With PBEsol+DMFT, we obtain for Mo2CoGe (F-43m) a calculated electronic band gap of 0.0 eV.

Calculations on Ca2O6TiZr (P4/mmm) with GW (G₀W₀@r2SCAN) yield a calculated electronic band gap of 3.6 eV.

Calculations on Pb2CdS3 (I4/mmm) (+1% biaxial strain in the (110) plane) with DFT-PBEsol yield a calculated electronic band gap of 0.0 eV.

Calculations on C28H22O2S4 (P2_1/c) with DFT (LDA) yield a calculated electronic band gap of 1.1 eV.

Calculations on magnesium germanium phosphide (MgGeP2) (I-42d) (+1% isotropic strain within the (001) plane) with HSE12 yield a calculated electronic band gap of 2.2 eV. In the lab, unstrained MgGeP2 (sphalerite, F-43m) shows a band gap of 2.0 eV.

Calculations on ruthenium dioxide (RuO2) (P4_2/mnm) ([100]–[001] shear strain: +4.5%) with TPSS yield a calculated electronic band gap of 0.0 eV. Experiment gives unstrained RuO2 (P42/mnm) a band gap of 0 eV (a metal, no gap).

With TPSS, we obtain for Pb2SnHg2Se5 (I4mm) a calculated electronic band gap of 0.0 eV.

Calculations on copper cobalt tin sulfide (Cu2CoSnS4) (Fmm2) with DFT-HSE06 yield a calculated electronic band gap of 1.1 eV.

Calculations on HfGeSi2O8 (Pm) with evGW0@PBEsol yield a calculated electronic band gap of 4.4 eV.

Calculations on F2O2Pd (P-1) with rev-vdW-DF2 yield a calculated electronic band gap of 0.9 eV.

Calculations on CsCuNpS3 (Cmcm) ([010] axis strained uniaxially by +3%) with DFT-PBEsol yield a calculated electronic band gap of 0.0 eV.

Calculations on Cu2Sc2SiGeSe8 (C2) with DFT-HSE06 yield a calculated electronic band gap of 2.0 eV.

With evGW0@PBEsol, we obtain for K4NiPdTe4 (C2/m) a calculated electronic band gap of 1.0 eV.

With DFT-HSE06, we obtain for MgSc4Se8Zn (F-43m) a calculated electronic band gap of 1.5 eV.

With rVV10, we obtain for bismuth oxyfluoride (BiOF) (R-3m) a calculated electronic band gap of 2.7 eV. When BiOF (P4/nmm) is measured, the band gap is 3.4 eV.

Calculations on Bi5Ir2O12 (C2/m) with MS1 yield a calculated electronic band gap of 0.0 eV.

With DFT-HSE06, we obtain for AgBaGeNaS4 (I-4) (same cell size and shape as NaBaAgSnS4) a calculated electronic band gap of 2.6 eV.

Calculations on PbSrHf2O6 (P4/mmm) (at 6 GPa) with LAK yield a calculated electronic band gap of 3.9 eV.

Calculations on AgGe2Zr (P4/nmm) with DFT-r2SCAN yield a calculated electronic band gap of 0.0 eV.

Calculations on AgAl6Co2Cu (P3m1) (pressure: 12 GPa) with SCAN yield a calculated electronic band gap of 0.0 eV.

Calculations on Al3Ga5Se7Te (P3m1) (pressure: 1.5 GPa) with PBEsol+D3(BJ) yield a calculated electronic band gap of 0.5 eV.

With optB86b-vdW, we obtain for InMnRh2 (P4/mmm) (+2% (001) biaxial strain, out-of-plane dimension fixed) a calculated electronic band gap of 0.0 eV.

Calculations on CoSe2 (C2/m) with DFT-HSE06 yield a calculated electronic band gap of 0.0 eV. In experiments on CoSe2 (phase not stated), the band gap is 0 eV (a metal, no gap).

With DFT-HSE06, we obtain for CaPb2S3 (P-3m1) a calculated electronic band gap of 1.7 eV.